crystal  space group  system  method  remark  result  experiment
MnFe  R-3m, #166  -  MACE-MPA-0 (machine-learned potential)  -  volume 10.7 Å³ per atom  -
AlGa3N3P  Pm  -  DFT-r2SCAN  -  energy of mixing from Al4N3P and Ga4N3P in the Pm structure 27.21 meV/atom  -
Ta₅Mo₂(001) surface  C2/m, #12  film 21.5 angstroms in thickness  EAM (force field)  -  surface energy 2.55 J/m²  -
La2AgZn4Ge3  P-4m2  neutral Zn vacancy (site 1 of 3), 30-atom cell, from the pure elements  vdW-DF2  doubtful: it includes the strain energy of another functional's geometry  formation energy -0.53 eV  -
Ru₄Pt(10-10) surface  P6₃/mmc, #194  film 9.4 angstroms in thickness  DFT (LDA)  -  density of states within about 0.2 eV of the Fermi level 1.312 states/eV per atom  -
Ti2Sn  P63/mmc  -  DFT-PBEsol  -  volume 17.7 Å³ per atom  volume 17.81 Å³/atom (diffraction)
Hg₂NbF₆(10-10) surface  P-31m, #162  film 4.3 angstroms in thickness  DFT-r2SCAN  -  work function 6.16 eV  -
Ni₂CuAl₄  R3m, #160  -  EAM (force field)  doubtful: it relaxed to a cell whose proportions differ from the given one's by over 8%  volume 14.4 Å³ per atom  -
Cu₂HgGeSSe₃(010) surface  Cm, #8  film 4.0 angstroms in thickness  DFT-PBEsol  -  ionization energy 5.63 eV  -
BeZnSe₂  -  (010)-cut slab, thickness ≈ 8 Å, indexed as {110} in the underlying cubic cell  DFT-HSE06  -  ionization energy 6.24 eV  -
HgCN2  P21/c  Ge substituting for N (3-fold site), 1 in 16  DFT-HSE06  doubtful: a missing or small moment may come from starting with too little spin, or none  calculated widest gap near the Fermi level 2.377 eV; calculated gap between filled and empty levels 0.000 eV  -
KCuCl₂(10-10) surface  R-3m, #166  film 9.8 angstroms in thickness  DFT-PBEsol  -  calculated smallest direct gap 1.198 eV  -
Mg₂ZnHgSe₄  Cm, #8  -  DFT-PBEsol  -  longitudinal speed of sound in a polycrystal 3.833 km/s; transverse speed of sound in a polycrystal 1.825 km/s; elastic Debye temperature 206.8 K  -
CsLiMgS2  I-4m2  -  PET-OMAD-S (machine-learned potential)  -  formation energy -1.41 eV per atom  -
Mn4FeRh7Si4  P-43m  -  DFT-r2SCAN  doubtful: it includes the strain energy of another functional's geometry  formation energy -0.68 eV per atom  -
γ-Nb4N3  I4/mmm  Fe substituting for Nb (5-fold site), 1 in 20  DFT-PBEsol  -  density of states within about 0.4 eV of the Fermi level 0.427 states/eV per atom; spin polarisation near the Fermi level -2.25 %; net spin moment of the cell 3.089 μB; largest spin moment on one atom 2.804 μB  -
Sr₂CuO₂ClI(100) surface  I4mm, #107  film 4.0 angstroms in thickness  DFT-r2SCAN  -  mean distance to the nearest neighbour 2.361 Å; distance between the film's outermost nuclei 5.929 Å; shortest distance between two atoms 1.943 Å  -
InAlPSb  Cc  (010) surface, 12.7 Å film  HISS+SOC  -  calculated band gap 1.69 eV  -
antiperovskite Co₃PdN  -  -  vdW-DF-cx  -  density of states within about 0.4 eV of the Fermi level 1.168 states/eV per atom; spin polarisation near the Fermi level -58.60 %; largest spin moment on one atom 1.524 μB  Co3PdN (Pm-3m): ordered moment 1.2 μB (film, for Co, magnetometry)
Pd₂Te₃  -  (10-10)-cut slab, thickness t ≈ 11 Å  DFT-PBEsol  doubtful  density of states within about 0.2 eV of the Fermi level 0.344 states/eV per atom  -
AgSnMnTe₃  P2₁/m, #11  -  DFT-PBEsol  -  formation energy -0.09 eV per atom  -
TaTiMoPt  I4/mmm, #139  -  PET-OMAD-S (machine-learned potential)  -  transverse speed of sound in a polycrystal 2.337 km/s; elastic Debye temperature 311.0 K  -
Cu2Al3  P-3m1  -  DFT-HSE06  -  density of states within about 0.2 eV of the Fermi level 0.195 states/eV per atom  -
InAl₃As₂Sb₂(11-20) surface  P3m1, #156  film 10.6 angstroms in thickness  DFT-HSE06  -  surface energy 0.42 J/m²  -
Ba₂Sr₆Ca(100) surface  C2/m, #12  film 18.7 angstroms in thickness  r²SCAN+SOC  -  density of states within about 0.2 eV of the Fermi level 1.446 states/eV per atom  -
Cs2PtCl2Br2  Pmm2  Te substituting for Br, 1 in 8  DFT-r2SCAN  -  net spin moment of the cell 1 μB; largest spin moment on one atom 0.337 μB  -
Sc8Ir2CuAu3In2  Pm  -  HISS+SOC  -  density of states within about 0.4 eV of the Fermi level 0.429 states/eV per atom  -
CaAuIn2  Cmcm  (110) surface, 8.4 Å film  vdW-DF-cx  -  calculated band gap 0.00 eV  bulk CaAuIn2 (Cmcm): band gap 0 eV (metallic, no gap)
Ti₃Ni₄Ge₂Si₂  C2/m, #12  point defect Pd_Ni, 1-in-12 replacement  DFT-r2SCAN  -  lattice constant a 7.388 Å; lattice constant b 12.34 Å; lattice constant c 3.743 Å; mean distance from the doped site to its 10 nearest neighbours 2.586 Å; change in volume per atom 1.440 %  -
Sc5PdGa4  P4/mmm  -  PET-OMAD-S (machine-learned potential)  -  formation energy -0.70 eV per atom  -
Sn₄GeS₅Se₅  -  neutral point defect v_S (site 2 of 5) in a sheet, calculated in a cell of 30 atoms  r²SCAN+rVV10  doubtful  ionization energy 6.32 eV  -
Al5PAs4  Imm2  -  HSE06@PBE  -  calculated band gap 2.07 eV  -